Calculated properties

SSeSn in P2/m by DFT-HSE06 => theoretical E_g 1.5 eV [expt.: SSeSn (alloy, P-3m1): band gap 1.59 eV (nanostructure, diffuse reflectance)]
HLiS in Ama2 by DFT-r2SCAN => theoretical E_g 3.9 eV
HfO(ClO2)2 in C222 by GW (G₀W₀@r²SCAN) => theoretical E_g 5.8 eV
zircon-type ScAsO4 in I41/amd by DFT-HSE06 => theoretical E_g 6.1 eV
BeGeN2 in P-4m2 by DFT-HSE06 => theoretical E_g 4.4 eV [expt.: BeGeN2 (Pmc21): band gap 4.9 eV (powder, diffuse reflectance)]
HgNaS3Y in P21/m by DFT-HSE06 => theoretical E_g 3.4 eV
LiPtGaAl in F-43m by DFT-PBEsol => theoretical E_g 0.0 eV
AlNaO8Si3 in C2 by DFT-HSE06 => theoretical E_g 6.8 eV
Bi2Se3 in Fddd by r²SCAN+rVV10 => theoretical E_g 0.8 eV [expt.: Bi2Se3 (trigonal layered, R-3m): band gap 0.2 eV (optical measurement)]
Al2CuSbTe2 in I-4m2 by DFT-r2SCAN => theoretical E_g 1.0 eV
TlC4N3 in R-3c by DFT-HSE06 => theoretical E_g 3.9 eV
BrCl2CsSn in P21/c by DFT-HSE06 => theoretical E_g 2.9 eV [expt.: BrCl2CsSn (alloy, Pm-3m): band gap 2.42 eV (diffuse reflectance)]